Computed values

Calculations on fluorite ZrO2 with HSE yield a calculated VBM–CBM gap of 4.98 eV. Experimentally, it has a band gap of 5.8 eV (cubic fluorite, indirect).
With r²SCAN, we obtain for FeTiN2 (I4_1/amd) a density of 5.78 g/cm³, a formation energy with respect to competing phases of 77 meV/atom, a cohesive energy of the solid of 5.72 eV atom⁻¹ and a density of states at the Fermi level of 0.31 per eV per atom.
With r²SCAN, we obtain for the (100) facet of Fe2NiSi3 (Cmmm) a work function of 4.77 eV.
Calculations on Er2RhB6 (Pbam) with r²SCAN yield a bulk modulus K of 205 GPa.
With r²SCAN, we obtain for the (001) surface of ZnAlAsTe (P-421m) a VBM depth below vacuum of 5.20 eV.
Calculations on Zr3SnC (Pm-3m) with r²SCAN yield an E_f of -0.62 eV atom⁻¹.
With r²SCAN, we obtain for KBaPd6 (P-6m2) an E_f of -0.26 eV atom⁻¹.
With r²SCAN, we obtain for the (210) surface of Ti3Fe9Al4 (P4/mmm) an E_surf of 2.18 J/m2.
Calculations on NaIn26As26I (R3m) with HSEsol yield a mean atomic volume of 28.0 Å³/atom.
With r²SCAN, we obtain for LaB7C3N4 (P63/m) a net magnetization of 0.00 μB per atom.
Calculations on TbNi2Ge2 (I4/mmm) with r²SCAN yield a bulk modulus K of 131 GPa.
Calculations on the (01-18) facet of TiTa3Re4 (R-3m) with r²SCAN yield a work function of 4.77 eV.
Calculations on HfZr2N2Te (P63/mmc) with r²SCAN yield a modulus of rigidity (G) of 107 GPa and a tensile modulus of 268 GPa.
Calculations on CuAu-ordered CuGaS2 with r2SCAN+rVV10 yield a density of 4.47 g/cm³, a formation energy with respect to competing phases of 10 meV/atom and a cohesive energy of the solid of 4.03 eV atom⁻¹. In experiments on CuGaS2 (gallite, I-42d), the density is 4.35 g/cm³ (calculated from X-ray cell).
Calculations on Hf2N2Po (I4/mmm) with r²SCAN yield an E_f of -1.45 eV atom⁻¹.
With r²SCAN, we obtain for HfZr4N4 (I4/m) a density of 8.29 g/cm³, a formation energy with respect to competing phases of 27 meV/atom, a cohesive energy of the solid of 7.11 eV atom⁻¹ and a density of states at the Fermi level of 0.45 per eV per atom.
With r²SCAN, we obtain for the (0001) surface of Ta2Be17 (R-3m) an E_surf of 2.56 J/m2.
Calculations on Sr3Ta4O12F2 (R-3m) with r²SCAN yield a high-frequency dielectric constant ε_∞ (r2SCAN) of 4.17.
Calculations on the (10-1) facet of Ac4Ga2PN5 (C2/c) with r2SCAN+rVV10 yield a semilocal ionisation potential IP = E_vac − E_V of 3.22 eV and a semi-local DFT electron affinity (EA) of 1.87 eV.
With r²SCAN, we obtain for In4GeS8 (F-43m) an E_f of -0.56 eV atom⁻¹.
With HSE, we obtain for KCuSe (P6_3/mmc) a mean atomic volume of 24.6 Å³/atom. Measurements on KCuSe (P63/mmc) find a volume of 24.06 Å³/atom (diffraction).
Calculations on a neutral oxygen vacancy (V_{O}) in Sm2Ge2O7 (P4_12_12) with r²SCAN (remark: 4f moments left out) yield a ΔM_tot per vacancy of 0.00 Bohr magnetons.
Calculations on Ag4Bi2O5 (Pnna) with HSE yield a calculated minimum direct band gap of 2.91 eV.
Calculations on KZr2SbTe2 (P-3m1) with r2SCAN+rVV10 yield a Wulff-shape surface energy Σγ_hkl A_hkl/ΣA_hkl of 0.48 J/m2, a flatness of the equilibrium crystal shape of 1.06, a Wulff shape elongation of 1, an equilibrium crystal shape (ECS) sphericity Ψ of 0.84 and an E_form (5 nm NP) of -0.918 eV atom⁻¹.
Calculations on the (001) surface of VIr4Zn3 (Pmmn) with r²SCAN yield a work function of 4.87 eV.
Calculations on NaLa7Zr6N14 (R-3) with r²SCAN yield a bulk modulus K of 170 GPa.
With r²SCAN, we obtain for the (-111) facet of In7GeCAs7S32 (P1) an E_surf of 0.34 J/m2.
With r²SCAN, we obtain for the (102) facet of AgMg2GaS4 (I-42m) an E_surf of 0.60 J/m2.
Calculations on the (001) facet of HfZr2Cl6 (Cm) with r2SCAN+rVV10 yield an E_surf of 0.14 J/m2.
Calculations on SrIr2As2 (P3_221) with r2SCAN+rVV10 yield a mean atomic volume of 20.5 Å³/atom.
With r2SCAN+rVV10, we obtain for RhIrTa2Te4 (P-1) an E_f of -0.40 eV atom⁻¹.
Calculations on Ga4Al5Sb9 (P3m1) with r2SCAN+rVV10 yield a mean atomic volume of 28.9 Å³/atom.